Calculated properties

Rb2CdSe2O6 (space group R-3m, No. 166)
functional: DFT (LDA)
lattice constant a: 5.675 Å
cell parameter along the c axis: 19.13 Å
crystal density: 5.017 g/cm3
nearest-neighbor distance averaged over all atoms: 1.968 Å
experiment: a = 5.75, c = 19.669 Å (298 K, diffraction)

α-copper indium diselenide
functional: DFT-PBEsol
lattice constant a: 5.766 Å
cell parameter along the c axis: 11.61 Å
crystal density: 5.790 g/cm3
nearest-neighbor distance averaged over all atoms: 2.453 Å
experiment: a = 5.789, c = 11.612 Å (chalcopyrite, 298 K), density 5.77 g/cm³ (chalcopyrite)

magnesium tin sulfide (MgSnS2) (space group P4/nmm, No. 129)
functional: r2SCAN+rVV10
lattice constant a: 4.903 Å
cell parameter along the c axis: 8.638 Å
crystal density: 3.313 g/cm3
nearest-neighbor distance averaged over all atoms: 2.582 Å
minimum distance from Mg to its nearest neighbors: 2.453 Å
largest Mg–ligand distance in the first coordination shell: 2.453 Å

Mo2S3 (space group P21/m)
functional: DFT-PBE
lattice constant a: 6.154 Å
lattice constant b: 3.206 Å
cell parameter along the c axis: 8.670 Å
crystal density: 5.736 g/cm3
nearest-neighbor distance averaged over all atoms: 2.392 Å
conventional unit cell angle β: 102.8 degrees
experiment: density 5.91 g/cm³ (monoclinic)

sodium manganese arsenide (NaMnAs) (space group P4/nmm, No. 129), +1.2% (110) biaxial strain
functional: DFT-PBEsol
lattice constant a: 4.043 Å
cell parameter along the c axis: 7.110 Å
crystal density: 4.369 g/cm3
nearest-neighbor distance averaged over all atoms: 2.666 Å
minimum distance from Na to its nearest neighbors: 3.025 Å
largest Na–ligand distance in the first coordination shell: 3.565 Å
experiment: unstrained NaMnAs (Cu2Sb type, P4/nmm): density 4.09 g/cm³ (measured density); unstrained NaMnAs (P4/nmm): a = 4.206, c = 7.077 Å (diffraction)

TiMoCSn (space group Pmm2, No. 25)
functional: DFT-PBEsol
lattice constant a: 3.016 Å
lattice constant b: 3.086 Å
cell parameter along the c axis: 7.445 Å
crystal density: 6.577 g/cm3
nearest-neighbor distance averaged over all atoms: 2.200 Å

potassium lithium tantalum oxide (KLiTa2O6) (space group Pmm2, No. 25), uniaxial strain ∥ [010]: -1.6%
functional: DFT-PBE
lattice constant a: 4.006 Å
lattice constant b: 7.874 Å
cell parameter along the c axis: 4.076 Å
crystal density: 6.508 g/cm3
nearest-neighbor distance averaged over all atoms: 2.023 Å
minimum distance from Ta to its nearest neighbors: 1.867 Å

hexagonal silver(I) oxide, +1.5% (0001) biaxial strain
functional: DFT-r2SCAN
lattice constant a: 3.226 Å
cell parameter along the c axis: 4.793 Å
crystal density: 8.910 g/cm3
nearest-neighbor distance averaged over all atoms: 2.318 Å
minimum distance from Ag to its nearest neighbors: 2.318 Å
largest Ag–ligand distance in the first coordination shell: 2.318 Å
experiment: Ag2O (anti-CdI2 type, P-3m1): a = 3.072, c = 4.941 Å (high-temperature/high-pressure form); unstrained Ag2O (cubic, Pn-3m): density 7.14 g/cm³ (289.65 K)

brannerite-type thorium titanate, uniaxial strain ∥ [001]: +3%
functional: DFT-r2SCAN
lattice constant a: 9.890 Å
lattice constant b: 3.791 Å
cell parameter along the c axis: 7.261 Å
crystal density: 5.968 g/cm3
nearest-neighbor distance averaged over all atoms: 1.943 Å
minimum distance from Th to its nearest neighbors: 2.319 Å
experiment: ThTi2O6 (C2/m): a = 9.822, b = 3.824, c = 7.036 Å (on the paper's own axes), density 6.13 g/cm³ (synthetic, calcined hydroxides, X-ray diffraction)

cubic perovskite BaMoO3 (space group Pm-3m, No. 221)
functional: DFT-PBEsol
lattice constant a: 4.011 Å
crystal density: 7.236 g/cm3
nearest-neighbor distance averaged over all atoms: 2.172 Å
minimum distance from Ba to its nearest neighbors: 2.836 Å
largest Ba–ligand distance in the first coordination shell: 2.836 Å
experiment: a = 4.04 Å (cubic perovskite), density 7.079 g/cm³ (perovskite type, X-ray cell volume)

titanium tantalum carbide (TiTaC2) (space group R-3m, No. 166)
functional: DFT-PBEsol
lattice constant a: 3.097 Å
cell parameter along the c axis: 15.11 Å
crystal density: 10.03 g/cm3
nearest-neighbor distance averaged over all atoms: 2.181 Å
minimum distance from Ta to its nearest neighbors: 2.201 Å
largest Ta–ligand distance in the first coordination shell: 2.201 Å

In3GaPAs3 (space group Pmm2)
functional: DFT-PBEsol
lattice constant a: 4.175 Å
lattice constant b: 8.405 Å
cell parameter along the c axis: 5.931 Å
crystal density: 5.346 g/cm3
nearest-neighbor distance averaged over all atoms: 2.515 Å

SrPbHfTiO6 (space group Pmmm, No. 47)
functional: DFT-PBEsol
lattice constant a: 4.031 Å
lattice constant b: 5.635 Å
cell parameter along the c axis: 5.664 Å
crystal density: 7.965 g/cm3
nearest-neighbor distance averaged over all atoms: 2.140 Å
minimum distance from Ti to its nearest neighbors: 1.943 Å

rubidium strontium vanadium oxide (RbSrVO3) (space group Cmce, No. 64)
functional: PBE+U
lattice constant a: 5.895 Å
lattice constant b: 11.54 Å
cell parameter along the c axis: 12.62 Å

ScGe2SbTe5 (space group P3m1), at 4 GPa
functional: rev-vdW-DF2
lattice constant a: 4.109 Å
cell parameter along the c axis: 16.63 Å
crystal density: 6.487 g/cm3
nearest-neighbor distance averaged over all atoms: 2.878 Å
minimum distance from Te to its nearest neighbors: 2.845 Å
largest Te–ligand distance in the first coordination shell: 3.189 Å

FeCoNi2 intermetallic (space group Pmm2, No. 25)
functional: DFT-PBE
lattice constant a: 2.502 Å
lattice constant b: 3.518 Å
cell parameter along the c axis: 5.076 Å
crystal density: 8.628 g/cm3
nearest-neighbor distance averaged over all atoms: 2.483 Å
minimum distance from Ni to its nearest neighbors: 2.473 Å

hafnium zirconium oxide (Hf2Zr3O10) (space group I4/mmm, No. 139), +3% (001) biaxial strain
functional: DFT-PBE
lattice constant a: 3.714 Å
cell parameter along the c axis: 25.26 Å
crystal density: 7.536 g/cm3
nearest-neighbor distance averaged over all atoms: 2.243 Å
minimum distance from Zr to its nearest neighbors: 2.249 Å
largest Zr–ligand distance in the first coordination shell: 2.251 Å

tungsten molybdenum oxide (WMoO6) (space group P4/mmm, No. 123), under 4 GPa pressure
functional: DFT-PBEsol
lattice constant a: 3.779 Å
cell parameter along the c axis: 7.557 Å
crystal density: 5.783 g/cm3
nearest-neighbor distance averaged over all atoms: 1.887 Å

tungsten titanium oxide (WTi3O8) (space group Cmmm, No. 65)
functional: DFT-PBE
lattice constant a: 6.597 Å
lattice constant b: 6.719 Å
cell parameter along the c axis: 5.911 Å
crystal density: 5.773 g/cm3
nearest-neighbor distance averaged over all atoms: 1.961 Å

copper cobaltite (space group R3m, No. 160), uniaxial strain ∥ [0001]: +2%
functional: DFT-PBEsol
lattice constant a: 5.608 Å
cell parameter along the c axis: 14.39 Å
crystal density: 6.238 g/cm3
nearest-neighbor distance averaged over all atoms: 1.891 Å
minimum distance from Cu to its nearest neighbors: 1.930 Å
largest Cu–ligand distance in the first coordination shell: 2.011 Å

barium scandium tantalum oxide (Ba2ScTaO6) (space group P4/mmm, No. 123), +1% (110) biaxial strain
functional: DFT-PBE
lattice constant a: 4.148 Å
cell parameter along the c axis: 8.507 Å
crystal density: 6.769 g/cm3
nearest-neighbor distance averaged over all atoms: 2.198 Å
minimum distance from O to its nearest neighbors: 1.972 Å
largest O–ligand distance in the first coordination shell: 2.074 Å

aurous sulfide (space group Pn-3m, No. 224)
functional: DFT-PBE
remark: doubtful
lattice constant a: 5.324 Å
nearest-neighbor distance averaged over all atoms: 2.305 Å
experiment: a = 5.021 Å (diffraction)

YBiSbO4Br (space group I4/mmm, No. 139)
functional: DFT-PBEsol
lattice constant a: 5.401 Å
cell parameter along the c axis: 17.95 Å
crystal density: 7.148 g/cm3
nearest-neighbor distance averaged over all atoms: 2.320 Å
minimum distance from Y to its nearest neighbors: 2.354 Å
largest Y–ligand distance in the first coordination shell: 2.354 Å

FeSi-type ruthenium monosilicide
functional: DFT-PBE
lattice constant a: 4.735 Å
crystal density: 8.081 g/cm3
nearest-neighbor distance averaged over all atoms: 2.393 Å
shortest Ru nearest-neighbor distance: 2.393 Å
experiment: a = 4.7 Å (cubic, T^4), density 8.3 g/cm³ (cubic, T^4)